PBEsol run on strontium calcium ruthenium hydride SrCaRuH₆ (F-43m) (remark: doubtful) finished: harmonic average of the effective mass of holes over crystal directions = 8.634 mₑ
TPSS run on barium aluminum oxide BaAlO₃ (Pm-3m) finished: DOS within ~0.2 eV of EF = 0.967 states/eV per atom
r2SCAN run on AuSbAs (P213), at 2 GPa finished: R at 589 nm = 58.90 %, refractive index at 589 nm = 3.838, 589 nm extinction coefficient = 3.734, refractive index at 193 nm = 1.185, 193 nm extinction coefficient = 2.051
PBEsol run on MnPd₅Bi intermetallic (P4/mmm), ↑↑↓ finished: highest spin moment of any atom = 3.915 μ_B, DOS within ~0.4 eV of EF = 0.541 states/eV per atom, spin polarization near the Fermi level = 7.00 %
r2SCAN run on Ti₃Co₃GeSi₂ (P-6), +1.5% strain applied along the [0001] axis finished: average lateral strain = -0.464 %
PET-MAD-S 1.6 (machine-learned potential) run on scandium gallium nitride Sc₅GaN₆ (C2/m), +1% equibiaxial strain in (001) finished: strain energy = 3.187 meV/atom, half-trace of the in-plane stress tensor (compression negative) = 4.546 GPa
PET-OMat-S (machine-learned potential) run on titanium chromium phosphide TiCrP (P-62m) finished: V/N = 12.8 Å^3/atom; vs experiment: volume 12.96 Å³/atom (diffraction)
HLE17 run on GaOBr (Pmmn) finished: conduction-band effective mass = 0.36 mₑ
LDA run on Tl₅Sn₃ intermetallic (P4/mmm) finished: ΔEf = 0.01 eV atom⁻¹
SevenNet-l3i5 (machine-learned potential) run on LaAuCu₂ intermetallic (Cmcm) finished: ΔEf = -0.40 eV atom⁻¹
HSE06 run on Hf₄CN₂ (P-1) finished: calculated Eg = 0.00 eV
PET-OMat-S (machine-learned potential) run on Sr2MnO3 (C2/c), +2% biaxial strain in the (001) plane (remark: not the ground state) finished: strain energy = 4.623 meV/atom, half-trace of the in-plane stress tensor (compression negative) = 2.224 GPa
PET-OMat-S (machine-learned potential) run on titanium niobium carbide TiNb₅C₃ (R3) finished: arithmetic mean of the Voigt and Reuss shear moduli = 79.01 GPa, Young's modulus (Voigt–Reuss–Hill average) = 209.5 GPa, second-order elastic constant C11 = 371.8 GPa, second-order elastic constant C12 = 115.6 GPa, second-order elastic constant C13 = 112.9 GPa, second-order elastic constant C33 = 375.6 GPa
PBEsol run on Sb₄GaP₃As₂ (Cm) finished: ΔEf = 0.03 eV atom⁻¹
PBEsol run on Ru₃CoAgAl₄ intermetallic (Fmm2), +1.2% equibiaxial strain in (001) finished: calculated Eg = 0.00 eV
AM05 run on In4Sn4SbP3 (P-43m) (remark: doubtful) finished: DOS within ~0.4 eV of EF = 0.376 states/eV per atom